First-principles data

HfTi2Nb2N5 [#166] by DFT-PBEsol => atomic volume 10 Å³ per atom
GaAl2Sb2As [#156] by PET-OMat-S (machine-learned potential) => atomic volume 28 Å³ per atom
WReSe4 [P-6m2] by PBE+D3(BJ) => atomic volume 20 Å³ per atom
YAgTi2O6 [#121] by DFT-PBE => atomic volume 11 Å³ per atom
Pb3S2Se [#164] by DFT (LDA) => atomic volume 26 Å³ per atom
InPb [#221] by SCAN => atomic volume 29 Å³ per atom
MnBr2 [C2/m], at 1.5 GPa by DFT (LDA) => atomic volume 23 Å³ per atom
B1 BaSe by PW91 => atomic volume 37 Å³ per atom; vs lab value: volume = 35.94 Å³/atom (diffraction)
WTi4C5 [R-3m], -0.75% biaxial strain in the (0001) plane by GFN1-xTB (tight binding) => atomic volume 9 Å³ per atom
KLaTi2O6 [#38] by MACE-MPA-0 (machine-learned potential) => atomic volume 12 Å³ per atom
Zn6STe5 [#8], biaxially strained by +2% in the (010) plane by DFT-PBE => atomic volume 28 Å³ per atom
ordered GaP0.25As0.75 [#160] by DFT-PBE => atomic volume 23 Å³ per atom
brunogeierite (GeFe2O4), (001)-layered antiferromagnetic order by DFT-PBEsol => atomic volume 10 Å³ per atom; vs lab value: GeFe2O4 (Fd-3m): volume = 10.63 Å³/atom (diffraction)
zincblende SiC by DFT-PBE => atomic volume 10 Å³ per atom; vs lab value: volume = 10.35 Å³/atom (diffraction)
Mg2Zn2S3Se [P1], Cm order with 50% unlike pairs by DFT-PBEsol => atomic volume 22 Å³ per atom
BaSi [Cmcm] by PET-OMat-S (machine-learned potential) => atomic volume 32 Å³ per atom; vs lab value: volume = 30.97 Å³/atom (diffraction)
Sc2H3P3O9 [P63/m] by r²SCAN+rVV10 => atomic volume 13 Å³ per atom; vs lab value: volume = 13.52 Å³/atom (293 K, diffraction)
InGaO3 [I4/mcm], at 12 GPa by DFT-PBEsol => atomic volume 10 Å³ per atom; vs lab value: InGaO3 (P63/mmc) at ambient pressure: volume = 11.42 Å³/atom (diffraction)
LiNbO3 [C2/m], +0.5% uniaxial strain along [010] by CHGNet 0.3.0+D3(BJ) (machine-learned potential) => atomic volume 12 Å³ per atom; vs lab value: unstrained LiNbO3 (R3c): volume = 10.63 Å³/atom (293 K, diffraction)
KLaTe2 [R-3m], -1% uniaxial strain along [1-100] by MACE-MPA-0 (machine-learned potential) => atomic volume 40 Å³ per atom; vs lab value: unstrained KLaTe2 (R-3m): volume = 38.36 Å³/atom (diffraction)
ScInN2 [R-3m] by DFT-PBEsol => atomic volume 12 Å³ per atom
ordered Sn0.75Si0.25C [#215], biaxially strained by +2.4% in the (001) plane by PET-OMat-S (machine-learned potential) => atomic volume 15 Å³ per atom
BiSbSeTe2 [P21/m], +2.4% biaxial strain in the (010) plane by SevenNet-0+D3(BJ) (machine-learned potential) => atomic volume 32 Å³ per atom
PbAl2HfO6 [#121], external pressure of 10 GPa by PET-MAD-S 1.6 (machine-learned potential) => atomic volume 10 Å³ per atom